[r²SCAN] LiBF4 (Cmcm): V/N = 10 Å3/atom [experiment: LiBF4 (P3121): volume = 12.67 Å³/atom (200 K, diffraction)]
[HSE] trigonal BaCoIrO6 (barium cobalt iridium oxide) (No. 149): V/N = 14 Å3/atom